First-principles data

Task: estimate the r²SCAN+D4 result for In4Al2N3As3 [P3m1] (at 6 GPa).
Answer: calculated energy band gap 0.00 eV

Task: estimate the hybrid DFT (HSE06) result for trigonal RuIr₆Ag₃ [P3m1, #156] (remark: doubtful: it includes the strain energy of another functional's geometry).
Answer: heat of formation 0.20 eV atom⁻¹

Task: estimate the r²SCAN+D3(BJ) result for SnZrSe2Te2 [Cm].
Answer: shortest Zr–neighbor distance in the first coordination shell 2.629 Å and maximum distance from Zr to its first-shell neighbors 2.984 Å

Q: What does DFT (r2SCAN) give for trigonal MgCu₅S₅Se [P3m1, #156] (+1.5% (0001) biaxial strain, out-of-plane dimension fixed)?
A: The calculated energy band gap is 0.00 eV.

Task: estimate the SOGGA result for monoclinic Ge₄Sn₄S₂Te₅Se [P2/m, #10] ((001) biaxial strain, ε = +3%).
Answer: strain-induced change in total energy 10.82 meV atom⁻¹ and average in-plane stress (σxx + σyy)/2 (tensile > 0) 2.266 GPa

Q: What does HSEsol give for a sheet of SnGeS2Se2?
A: The calculated energy band gap is 1.05 eV.

Q: What does hybrid DFT (HSE06) give for NaCl-type GaSb?
A: The near-Fermi-level density of states (DOS, window half-width ≈ 0.2 eV) is 0.508 states/eV per atom and the average Fermi velocity is 12.46 10⁵ m/s.

Task: estimate the evGW0@PBEsol result for triclinic C₁₀H₆F₆N₂O₂ [P1̄, #2].
Answer: calculated direct gap Eg,dir 5.763 eV

Q: What does SCAN+rVV10 give for rhombohedral Sc₃C₂ [R3̄m, #166]?
A: The near-Fermi-level density of states (DOS, window half-width ≈ 0.2 eV) is 0.278 states/eV per atom.

Task: estimate the DFT (LDA) result for orthorhombic N₃Br [Cmc2₁, #36] (external pressure of 4 GPa) (remark: doubtful).
Answer: hole effective mass mh* harmonically averaged over directions 2.780 mₑ

Task: estimate the PET-MAD-S 1.6 (machine-learned potential) result for rhombohedral Ga₄Al₃As₇ [R3, #146] (external pressure of 6 GPa).
Answer: V/N 21.2 Å³/atom

Task: estimate the DFT (r2SCAN) result for orthorhombic TiNi₂Si₆ [Immm, #71] ((010) biaxial strain, ε = +1%).
Answer: V/N 14.2 Å³/atom

Q: What does PET-OMAD-S (machine-learned potential) give for triclinic KAlSeS [P1, #1]?
A: The V/N is 27.6 Å³/atom.

Task: estimate the DFT-PBEsol result for orthorhombic La₂Li₂HfZrPt₄ [C222, #21].
Answer: near-Fermi-level density of states (DOS, window half-width ≈ 0.2 eV) 0.664 states/eV per atom, modulus of rigidity (Hill average) 19.52 GPa, VRH Young's modulus 55.15 GPa, Poisson's ratio (Hill) 0.412, aggregate compressional wave velocity VP 3.464 km/s and S-wave velocity of the polycrystalline material 1.337 km/s

Q: What does optB88-vdW give for monoclinic Y₆N₅F [C2/m, #12] ((001) biaxial strain, ε = -2%)?
A: The near-Fermi-level density of states (DOS, window half-width ≈ 0.4 eV) is 0.203 states/eV per atom.

Task: estimate the DFT (LDA) result for orthorhombic Pd₃Al [Cmmm, #65] (cell parameters taken from Ni₃Al) (remark: doubtful).
Answer: average Fermi velocity 5.202 10⁵ m/s

Q: What does DFT (LDA) give for YTiBr6 [Fm-3m]?
A: The magnetization M is 0.12 Bohr magnetons per atom.

Q: What does DFT-PBEsol give for trigonal K₂AlF₆ [P3̄m1, #164] (external pressure of 15 GPa)?
A: The elastic stiffness c33 is 141.0 GPa, the elastic stiffness c44 is 30.83 GPa, the Poisson's ratio (Hill) is 0.371, the aggregate compressional wave velocity VP is 6.328 km/s, the S-wave velocity of the polycrystalline material is 2.869 km/s and the Debye temperature derived from elastic moduli is 434.7 K.

Q: What does DFT-PBEsol give for cubic Mn₄FeRu₃Ni₄Al₄ [P4̄3m, #215] (cell parameters taken from Mn₄FeRu₃Ni₄Ga₄)?
A: The magnetization M is 0.99 Bohr magnetons per atom.

Task: estimate the PET-OMat-S (machine-learned potential) result for tetragonal V₅Cr₃ [P4/mmm, #123] (remark: without LO-TO splitting).
Answer: ω_max(Γ) 307 1/cm

Task: estimate the hybrid DFT (HSE06) result for trigonal ScHfTaO₆ [P3̄1c, #163] ((0001) biaxial strain, ε = -2.25%).
Answer: calculated direct gap Eg,dir 5.466 eV, strain-induced change in total energy 16.23 meV atom⁻¹ and average in-plane stress (σxx + σyy)/2 (tensile > 0) -9.789 GPa

Q: What does PBEsol+SOC give for orthorhombic CoC₄N₂H₄Br₂ [Cmmm, #65]?
A: The maximum site-projected spin moment is 2.393 μ_B and the largest magnitude of the atomic orbital moment μL is 0.240 μ_B.

Q: What does r²SCAN+rVV10 give for FeOBr [P2/c]?
A: The V/N is 17.8 Å³/atom.

Task: estimate the DFT-PBEsol result for hexagonal Hf₄MgN₂O [P6̄m2, #187].
Answer: V/N 14.1 Å³/atom

Task: estimate the WC result for monoclinic Pb₂Hf₂ZrO₈ [C2/m, #12].
Answer: hole effective mass mh* harmonically averaged over directions 0.754 mₑ

Q: What does PET-MAD-S 1.6 (machine-learned potential) give for cubic Cu₃AsS₄ [P4̄3m, #215]?
A: The V/N is 22.5 Å³/atom.
Experiment gives Cu3AsS4 (Pmn21) a volume of 18.46 Å³/atom (diffraction).

Task: estimate the DFT (LDA) result for trigonal BaSrHg₂P₂ [P3̄m1, #164].
Answer: bulk modulus K 64 GPa

Q: What does DFT-PBEsol give for orthorhombic ZrCo₅NiGe₆ [Cmm2, #35] ((010) biaxial strain, ε = -2%)?
A: The magnetization M is 0.03 Bohr magnetons per atom.

Q: What does PBEsol+SOC give for orthorhombic NiCu₅ [Cmmm, #65] (external pressure of 5 GPa)?
A: The calculated energy band gap is 0.00 eV.

Task: estimate the HSEsol result for tetragonal MgSi₂ [P4₂/mnm, #136].
Answer: calculated energy band gap 0.00 eV

Task: estimate the DFT (r2SCAN) result for orthorhombic Mo₂Ir₃Au₃ [Pmmn, #59].
Answer: heat of formation 0.06 eV atom⁻¹

Task: estimate the vdW-DF-C09 result for orthorhombic Ti₆CdSn [Pmm2, #25] (cell parameters taken from Ti₆InSn).
Answer: near-Fermi-level density of states (DOS, window half-width ≈ 0.2 eV) 0.980 states/eV per atom